First-principles data

Compound  Space group  System  Theory  Remark  Result  observed
GaAl2N3  P31m  -  LDA  -  theoretical E_g 3.55 eV  GaAl2N3 (alloy, P63mc): band gap = 4.87 eV (film, optical transmittance and reflectance)
In4GaN3As2  R3m  -  PET-MAD-S 1.6 (machine-learned potential)  without LO-TO splitting  highest-frequency Γ mode without LO–TO splitting 551 1/cm  -
Ca3MgCu2  P4/mmm  (100) in-plane biaxial strain of -1%  BEEF-vdW  -  mean atomic volume 25.8 Å³/atom  -
Zr2Au  C2/m  -  PBEsol  -  mean atomic volume 20.3 Å³/atom  Zr2Au (I4/mmm): volume = 20.52 Å³/atom (diffraction)
CuZn2AlS4  I-4  -  PBEsol  -  C13 69.96 GPa; C33 113.3 GPa; C44 48.73 GPa; Poisson's ratio (Voigt–Reuss–Hill average) 0.317; speed of sound (longitudinal, polycrystalline) 5.813 km s⁻¹; transverse elastic wave velocity in the polycrystal 3.008 km s⁻¹  -
Sc2AlN3  P-3m1  +2.4% biaxial strain parallel to (0001), zero out-of-plane strain  HSE06  -  theoretical E_g^dir 3.023 eV  -
Ag2CuAl9  P-3m1  -  PET-OMat-S (machine-learned potential)  -  lowest ω_opt(Γ) (< 0 if imaginary) 43.60 1/cm  -
SiSTe  R-3m  -  HSE06+D3(BJ)  -  bulk modulus B_0 45 GPa  -
Ti2AgH2  I4/mmm  at the lattice parameters of Ti2FeH2  HSE06  without LO-TO splitting  highest-frequency Γ mode without LO–TO splitting 1531 1/cm  -
TiNbP2  R3m  -  MACE-MPA-0 (machine-learned potential)  -  bulk modulus B_0 140 GPa  -
Ti4S5Te3  P3m1  -  rVV10  -  enthalpy of formation -1.12 eV atom⁻¹  -
Ru  -  -  r2SCAN  without LO-TO splitting  highest-frequency Γ mode without LO–TO splitting 258 1/cm  -